rhombohedral Sn3Te5Zn2 in R-3m / GGA-PBEsol / volume per atom 27 Å3/atom
orthorhombic Cs2MgSi in Cmcm / HSE / volume per atom 43 Å3/atom
orthorhombic Au2CdGeS4 in Pmn21 / PET-OMat-S (machine-learned potential) / volume per atom 25 Å3/atom
rhombohedral CS14 in R-3m, pressure: 0.5 GPa / HSE06+D3 / volume per atom 26 Å3/atom [observed: CS14 (R-3m) at ambient pressure: volume 25.30 Å³/atom (diffraction)]
tetragonal Cd6LaSc in P4/mmm, +1.6% isotropic strain within the (001) plane / PET-OMAD-S (machine-learned potential) / volume per atom 23 Å3/atom
BaLuP2O8 in P-3m1, +1% biaxial strain in the (0001) plane / HSE03+SOC / volume per atom 16 Å3/atom
orthorhombic GeO8Sn3 in Pmmm, +1% isotropic strain within the (010) plane / PET-OMat-S+D3(BJ) (machine-learned potential) / volume per atom 12 Å3/atom
tetragonal Br in I4/mmm / rev-vdW-DF2 / volume per atom 29 Å3/atom [observed: Br (Cmce): volume 32.99 Å³/atom (170 K, diffraction)]
cubic Nb3Sn / r²SCAN-L / volume per atom 19 Å3/atom [observed: volume 18.33 Å³/atom (diffraction)]
orthorhombic GeTaV in Imma / HSE / volume per atom 15 Å3/atom
rhombohedral Al2NiRu4Ta in R-3m / r²SCAN / volume per atom 14 Å3/atom
tetragonal Al8Ti in I4/mmm / optB86b-vdW / volume per atom 16 Å3/atom
Co3Pt2Si5 in C2/m / MACE-MPA-0 (machine-learned potential) / volume per atom 13 Å3/atom
rhombohedral PtS6SnTi in R3, +1% isotropic strain within the (0001) plane / DFT-LDA (remark: doubtful: it relaxed to a cell whose proportions differ from the given one's by over 8%) / volume per atom 20 Å3/atom
zircon-type LuO4V in I41/amd / GGA-PBEsol / volume per atom 13 Å3/atom [observed: volume 12.80 Å³/atom (298 K, diffraction)]
rhombohedral Sb2Te3 in R-3c / GGA-PBEsol / volume per atom 35 Å3/atom [observed: Sb2Te3 (R-3m): volume 31.97 Å³/atom (302 K, diffraction)]